First-principles data

compound & space group & functional & E_form [eV/atom] & experimental value \\
\hline
InSn2Te3 & P-3m1 & optB86b-vdW & -0.28 & - \\
Y5Sb3 & P63/mcm & r²SCAN & -1.09 & formation enthalpy = -888.4 kJ/mol (powder, high-temperature direct synthesis calorimetry) \\
BYF & C2/m & r²SCAN & -4.43 & - \\
Fe2Co3Al & P-3m1 & r²SCAN & -0.34 & - \\
Mg2Zn3SeS4 & I-4m2 & r²SCAN & -1.19 & - \\
Ba2Lu2O5 & Ima2 & r²SCAN & -3.37 & - \\
tungsten(VI) oxide & P21/c & r2SCAN+rVV10 & -2.34 & WO3 (monoclinic, P21/c): formation enthalpy = -842.7 kJ/mol (298 K) \\
Ba3Au8 & Immm & r²SCAN & -0.67 & - \\